## CaGaGeH (space group P3m1), (11-20) surface, 10.4 Å film
LAK results
E_vac − E_VBM: 4.3 eV

## alpha-TiCl3
r2SCAN+D3(BJ) results
remark: doubtful: the run may have ended in a false, metastable or unconverged electronic or spin state
average volume per atom: 22 A^3/atom
lab value: volume 24.04 Å³/atom (diffraction)

## tetragonal Ta2Si3C5 (space group I-4m2)
MACE-MPA-0 (machine-learned potential) results
bulk modulus B0: 163 GPa

## hexagonal ordered In0.25Ga0.75N (space group P63mc), germanium replacing gallium, 1 of 12 replaced
r2SCAN results
lattice constant a: 6.561 angstrom
lattice parameter c: 5.332 angstrom
average bond length at the dopant site (4 nearest neighbors): 1.911 angstrom
relative change in mean atomic volume: 0.814 %

## monoclinic ScGa2AlO6 (space group Cm), neutral lithium in an interstitial position, 30 atoms per supercell, pure elements as reference
LDA results
remark: doubtful: it includes the strain energy of another functional's geometry
energy of formation: 0.0 eV

## tetragonal HfWFe2(110) surface (space group P4/mmm), 8.5 Å thick layer
RPBE results
remark: doubtful
DOS near EF (about ±0.2 eV): 0.763 states/eV per atom
spin polarisation of the electronic states near the Fermi level: 30.44 %
highest spin moment of any atom: 1.162 μB

## γ-CuCl(110) surface, 5.7 Å thick layer
PBE results
avg. NN distance rNN: 2.271 angstrom
z_max − z_min of the slab's atomic positions: 4.356 angstrom
minimum nearest-neighbour distance: 2.245 angstrom

## monoclinic Ti4NbN5 (space group C2/m), sulfur replacing nitrogen (next to 2 Nb and 4 Ti), 1 of 15 replaced
PBE results
DOS near EF (about ±0.4 eV): 0.445 states/eV per atom